DFT results

Compound  Space group  System  experiment  Method  Remark  Highest optical phonon frequency at Γ [1/cm]
CaIn2PbBr6  R3  +3% uniaxial strain along [0001], other dimensions held  -  PBEsol  without LO-TO splitting  171
SrGa2Al4  Cmmm  -  -  PET-OMAD-S (machine-learned potential)  without LO-TO splitting  283
TiO2  Pmn21  on the lattice of HfO2  unstrained TiO2 (rutile, P42/mnm): highest zone-centre phonon = 826 cm⁻¹ (Raman)  r²SCAN  without LO-TO splitting  614
Ca2AuBi  Fm-3m  -0.75% biaxial strain in the (001) plane  -  SOGGA  without LO-TO splitting  183
HfPtNiZn  F-43m  +2% biaxial strain in the (111) plane  -  HSE06  without LO-TO splitting  180
Sc3InS6  R3  -  -  r²SCAN  without LO-TO splitting  347
SnSi3  Imm2  -0.8% uniaxial strain along [001]  -  r²SCAN  without LO-TO splitting  470
RbMgSbI6  P312  at 6 GPa  -  BEEF-vdW  without LO-TO splitting  265
WRh2Al  P4/mmm  -  -  PET-OMAD-S (machine-learned potential)  without LO-TO splitting  336
SnCd5S2Te4  Cm  -  -  PBEsol  without LO-TO splitting  194
wurtzite GaP  P63mc  -0.75% biaxial strain in the (10-10) plane  unstrained GaP (zinc blende, F-43m): highest zone-centre phonon = 367 cm⁻¹ (Raman spectroscopy)  PBEsol  without LO-TO splitting  373
hexagonal BN  -  +3% shear strain between [0001] and [1-100]  unstrained BN (hexagonal, AA' stacking, P63/mmc): highest zone-centre phonon = 1366 cm⁻¹ (Raman spectroscopy)  GFN1-xTB (tight binding)  doubtful: the differences between the cells may be largely numerical noise or rounding; without LO-TO splitting  1254